{"compound": "GaAl3As3Sb", "space_group": "P3m1", "method": "SevenNet-0+D3(BJ) (machine-learned potential)", "formation energy [eV per atom]": -0.30}
{"compound": "SiC", "space_group": "P42/mnm", "experimental value": "SiC (3C, F-43m): smallest direct gap = 6.0 eV (298 K)", "method": "HSE", "calculated smallest direct gap [eV]": 3.835}
{"compound": "tetragonal AlBaGa2Mg4", "space_group": "P4/mmm", "method": "GGA-PBEsol", "formation energy [eV per atom]": -0.18}
{"compound": "monoclinic HgMgSn2Te4", "space_group": "P2/m", "method": "GGA-PBEsol", "mean distance from the Te site to its 6 nearest neighbours [Å]": 3.067}
{"compound": "trigonal Al3C4Si2Ti3", "space_group": "P-3m1", "method": "PET-OMat-S (machine-learned potential)", "elastic constant C44 [GPa]": 26.59, "Poisson's ratio (Hill average)": 0.332}
{"compound": "CsCaAt3", "space_group": "P63/mmc", "method": "LDA (VWN)", "calculated smallest direct gap [eV]": 2.433}
{"compound": "orthorhombic ordered Zn0.25Cd0.75Te", "space_group": "Pmm2", "method": "PET-MAD-S 1.6 (machine-learned potential)", "shear modulus (Hill average) [GPa]": 15.00, "Young's modulus (Hill average) [GPa]": 39.97, "Poisson's ratio (Hill average)": 0.333, "longitudinal speed of sound in a polycrystal [km/s]": 3.245, "transverse speed of sound in a polycrystal [km/s]": 1.626, "elastic Debye temperature [K]": 168.6}
{"compound": "MnPt8", "space_group": "I4/mmm", "method": "MACE-MPA-0 (machine-learned potential)", "remark": "without LO-TO splitting", "highest zone-center phonon [cm⁻¹]": 196}
{"compound": "scheelite-type GeO4Zr", "system": "-0.8% biaxial strain parallel to (100)", "experimental value": "unstrained GeO4Zr (I41/a): highest zone-centre phonon = 802 cm⁻¹ (powder, Raman spectroscopy)", "method": "PET-OMAD-S (machine-learned potential)", "remark": "without LO-TO splitting", "highest zone-center phonon [cm⁻¹]": 769}
{"compound": "rhombohedral Cl6SrTi", "space_group": "R-3m", "method": "r²SCAN", "calculated band gap [eV]": 2.35}
{"compound": "CdNiOS", "space_group": "P4/nmm", "method": "GGA-PBEsol", "calculated band gap [eV]": 0.00}
{"compound": "rhombohedral SbSn", "space_group": "R3m", "system": "same cell size and shape as BiSb", "experimental value": "unstrained SbSn (alloy, R-3m): band gap = 0 eV (metallic, no gap)", "method": "optB86b-vdW", "calculated band gap [eV]": 0.00}